Within r2SCAN+D3(BJ), PtSe₄Sn (space group P2/m, #10) (+0.5% biaxial strain parallel to (100)) is found to have a longest distance from Sn to its first shell of neighbours of 2.712 Å and a strain normal to the (100) plane of -0.723 %.
Within HSE, a 2D sheet of ordered W₀.₅Mo₀.₅S₂ (biaxial strain ε∥ = +4%) is found to have an ionization energy of 6.0 eV.
ordered Zr₀.₅Ti₀.₅N (space group P4/mmm, #123) (+2.25% equibiaxial strain in (100), other strain components zero) was studied in GGA-PBEsol, where its density of states within about 0.2 eV of the Fermi level equals 0.431 states/eV per atom, its mean Fermi velocity equals 7.089 10⁵ m/s, its energy relative to the unstrained cell equals 21.30 meV/atom and its mean in-plane stress, positive in tension equals 13.41 GPa.
CaF2-type nickel disilicide (+1.5% equibiaxial strain in (001), other strain components zero) was studied in MACE-MPA-0 (machine-learned potential), where its lowest optical phonon at the zone centre (negative if imaginary) equals 244.1 cm⁻¹.
CrB-type calcium monosilicide was studied in GGA-PBEsol, where its density of states within about 0.2 eV of the Fermi level equals 0.464 states/eV per atom and its melting point equals 1531 K. In experiments on it, the melting point is 1597 K (handbook value).
Within r²SCAN, CaCu₂P₂ (space group I4/mmm, #139) (remark: without LO-TO splitting) is found to have a highest zone-center phonon of 374 cm⁻¹.
Within GGA-PBE, O₇Pb₃Zr₂ (space group I4/mmm, #139) (remark: doubtful: it includes the strain energy of another functional's geometry) is found to have a formation energy of -2.2 eV per atom.
Mg4SnGeSi2N8 (space group P1) (+1% uniaxial strain along [001]) was studied in GGA-PBEsol, where its lattice constant a equals 5.143 Å, its lattice constant b equals 5.452 Å, its lattice constant c equals 6.703 Å, its density equals 4.036 g/cm³, its mean distance to the nearest neighbour equals 1.871 Å and its shortest distance from N to its first shell of neighbours equals 1.738 Å.
A 2D sheet of PtS₆Sn₂ was studied in PET-OMAD-S (machine-learned potential), where its formation energy equals -0.5 eV per atom.
CGeOSn (space group P3m1, #156) was studied in rSCAN, where its volume equals 15 Å³ per atom.
Ca3AsSb (space group Pmm2) (+2% biaxial strain in the (001) plane) was studied in GGA-PBE, where its longest distance from As to its first shell of neighbours equals 3.064 Å and its strain normal to the (001) plane equals -1.242 %.
Within AM05, KNa₅S₆ (space group Amm2, #38) is found to have a formation energy of -0.9 eV per atom.